Simulation summary

Within a search for hops corrected in HSE06 (with a learned potential, which alone relaxed some or all structures), Sr<sub>3</sub>MgGe<sub>2</sub>O<sub>8</sub> (C2/c) is found to have a HSE06 migration barrier of interstitial Cu along the lowest-energy path of 0.404 eV.
Within DFT (r2SCAN), Na<sub>4</sub>WO<sub>5</sub> (P-1) is found to have a bulk modulus B<sub>0</sub> of 70 GPa.
HfMnGe (P-62m) was studied in DFT (r2SCAN), where its elastic shear modulus equals 83 GPa and its Young's modulus E equals 203 GPa.
the Ti<sub>8</sub>C<sub>5</sub>(01-12) surface (R-3m) was studied in the study of a molecule's splitting in DFT (r2SCAN, on a path from the gas that only a learned potential relaxed) (remark: on the Ti2C side of (01−12)), where its dissociative adsorption barrier of gas-phase H<sub>2</sub>O (r2SCAN) equals 0.00 eV.
Within HSE06+MBD-FI (on r2SCAN+rVV10's structures), VSe5 (Cmcm) (scheme: MBD-FI, parts: layers) is found to have an exfoliation energy E<sub>exf</sub> from HSE06 with the MBD-FI dispersion correction of 14.8 meV Å⁻².
Nb<sub>2</sub>C (Pnma) was studied in r2SCAN+rVV10, where its ΔE<sub>f</sub> equals -0.60 eV per atom. In the lab, Nb2C (Mo2C type, hexagonal, P63/mmc) shows a formation enthalpy of -190 kJ/mol, or -0.6564 eV/atom (298 K).
Within DFT (r2SCAN), a neutral vacant oxygen site (Va<sub>O</sub>) in AgV<sub>4</sub>O<sub>10</sub> (Cm) is found to have a change in net magnetic moment per vacancy of 2 Bohr magnetons.
HgWO<sub>4</sub> (C2/c) was studied in DFT (r2SCAN), where its bulk modulus B<sub>0</sub> equals 80 GPa. In experiments on HgWO4 (C2/c), the bulk modulus is 72.7 GPa (powder, high-pressure X-ray diffraction to 16 GPa).
Within DFT (r2SCAN), the (001) surface of Ni2Pt3 (I4/mmm) is found to have an E<sub>surf</sub> of 1.79 J m⁻².
InGa2N3 (Cmc21) was studied in G₀W₀@r2SCAN, where its bandgap calculated with G0W0 equals 2.32 eV.
KIr<sub>2</sub>O<sub>6</sub> (P-31m) was studied in DFT (r2SCAN), where its bulk modulus B<sub>0</sub> equals 59 GPa.
Cs<sub>3</sub>InO<sub>3</sub> (C2/m) was studied in DFT (r2SCAN), where its calculated min. direct gap equals 2.73 eV.
Within DFT (r2SCAN), the (121) surface of CaMnO3 (Pnma) is found to have a VBM depth below vacuum of 6.36 eV.
BiSb<sub>3</sub>Te<sub>6</sub> (R-3m) was studied in hybrid DFT (HSE06), where its calculated min. direct gap equals 0.52 eV. Experiment gives BiSb3Te6 (alloy, R-3m) a band gap of 0.17 eV (FTIR absorption edge).
Ba<sub>6</sub>Fe<sub>8</sub>S<sub>15</sub> (I4/m) was studied in r2SCAN+rVV10, where its V/N equals 22.9 Å3/atom. Measurements on it find a volume of 23.01 Å³/atom (diffraction).
the Zr<sub>3</sub>Si(001) surface (P4<sub>2</sub>/n) was studied in DFT (r2SCAN), where its work function Φ equals 3.78 eV.
Within DFT (r2SCAN), the Ca<sub>2</sub>Ag<sub>12</sub>Ga<sub>5</sub>(10-10) surface (R-3m) is found to have a work function Φ of 4.18 eV.
Within r2SCAN+rVV10, Hf<sub>3</sub>Si<sub>2</sub> (P4/mbm) is found to have a ΔE<sub>f</sub> of -0.86 eV per atom.
CuCr<sub>2</sub>Te<sub>4</sub> (Fd-3m) was studied in DFT (r2SCAN), where its V/N equals 25.1 Å3/atom.
Within DFT (r2SCAN), Ca<sub>3</sub>TeO<sub>6</sub> (R-3) is found to have a V/N of 14.1 Å3/atom.
Within G₀W₀@r2SCAN, hexagonal InGaO<sub>3</sub> (P6<sub>3</sub>/mmc) is found to have an offset of the lowest direct bandgap above the fundamental bandgap in one-shot GW before excitonic corrections of 0.30 eV.
Within DFT (PBEsol), Ca16Sn15SiO48 (P-1) is found to have a magnetic moment of 0.00 μ_B/atom.
Tl<sub>3</sub>GeTe<sub>3</sub> (P-1) was studied in hybrid DFT (HSE06), where its calculated E<sub>g</sub> equals 1.04 eV.
FeCo<sub>4</sub> (I4/m) was studied in DFT (r2SCAN), where its ρ equals 8.80 g/cm3, its decomposition energy ΔE<sub>d</sub> (compound minus competing phases) equals 84 meV/atom, its E<sub>coh</sub> equals 4.72 eV per atom and its N(E<sub>F</sub>) equals 0.68 per eV per atom.
Within DFT (r2SCAN), Zn<sub>3</sub>WN<sub>4</sub> (Pmn2<sub>1</sub>) (temperature: 300, doping: 20) is found to have a Fermi surface complexity factor at 300 K for an electron concentration of 10²⁰ cm⁻³ of 2.9, a best-to-worst-axis S²σ ratio at 300 K, at the electron concentration that maximises the best-axis S²σ of 2.8, a Fermi surface complexity factor at 300 K for a hole concentration of 10²⁰ cm⁻³ of 0.9 and a p-type power factor anisotropy at 300 K (best-axis peak over worst-axis value at the same doping) of 2.5.
the MgPt<sub>3</sub>O<sub>6</sub>(021) surface (Cmmm) was studied in the study of adsorption in HSE06+D4 (starting from r2SCAN's structures), where its adsorption energy E<sub>ads</sub> of H<sub>2</sub>O calculated using HSE06 with the D4 dispersion correction equals -1.33 eV.
Within r2SCAN+U, a neutral O vacancy in β-BiFeO3 (Pnma) is found to have a change in net magnetic moment per vacancy of 0.00 Bohr magnetons.
Within DFT (r2SCAN), LiRuSb (P4/nmm) is found to have an elastic shear modulus of 30 GPa and a Young's modulus E of 77 GPa.
SrIrAl4Si2 (P4/mmm) was studied in DFT (r2SCAN), where its minimum anti-site pair energy equals 0.94 eV.
The (010) surface of LiCuCO3 (Ibca) was studied in DFT (r2SCAN), where its E<sub>surf</sub> equals 0.23 J m⁻².
the Ba<sub>3</sub>Sn<sub>5</sub>(111) surface (Cmcm) was studied in DFT (PBEsol), where its work function Φ equals 2.49 eV.
Within r2SCAN+rVV10, Pt<sub>2</sub>Te (P6<sub>3</sub>/mmc) is found to have a calculated E<sub>g</sub> of 0.00 eV.